DFT results

| formula | space group | system | experiment | theory | remark | computed band-gap energy [eV] |
|---|---|---|---|---|---|---|
| lithium superoxide | Fm-3m | - | - | HSEsol | - | 0.00 |
| UAs | Pm-3m | - | UAs (Fm-3m): band gap = 0 eV (a metal, no gap) | hybrid DFT (HSE06) | - | 0.00 |
| InGa6P4Sb3 | Cm | +1.5% strain along [010], no Poisson relaxation | - | hybrid DFT (HSE06) | - | 0.75 |
| KAg3ZnC6N6 | P312 | lattice fixed to that of KAg3CdC6N6 | - | hybrid DFT (HSE06) | - | 4.12 |
| Ta3WAl12 | Immm | +2% isotropic strain within the (001) plane | - | mBEEF | - | 0.00 |
| ZnCu2Al2S6 | P1 | - | - | PBEsol+DMFT | - | 0.00 |
| C6H2Br4 | P21/c | lattice fixed to that of C6H2Cl4 | - | HSE06+D3(BJ) | - | 4.19 |
| Ti2NbMo5 | P42/mmc | - | - | SOGGA11 | - | 0.00 |
| BaCa3Rh6Cu2 | R3m | -3.6% strain along [0001], no Poisson relaxation | - | DFT-PBEsol | - | 0.00 |
| Pb4SnSe5 | R-3m | - | - | DFT (r2SCAN) | - | 0.42 |
| Fe3Pt2PdNi6 | Pmm2 | - | - | HSE12s | doubtful: the cell isn't fully relaxed | 0.00 |
| Ga4AlB3As8 | Pmm2 | - | - | hybrid DFT (HSE06) | - | 1.03 |
| PuIn2 | Fd-3m | - | - | WC | - | 0.00 |
| TaRuFeIn | F-43m | - | - | N12 | - | 0.00 |
| zinc antimonate | P-31m | - | ZnSb2O6 (P42/mnm): optical gap = 3.38 eV (the weak onset of a forbidden direct transition, at an unstated temperature, from a Tauc plot, on a single crystal) | B3PW91 | - | 3.44 |
| C7H6N4O | P-1 | - | - | HSE06+D3(BJ) | - | 2.96 |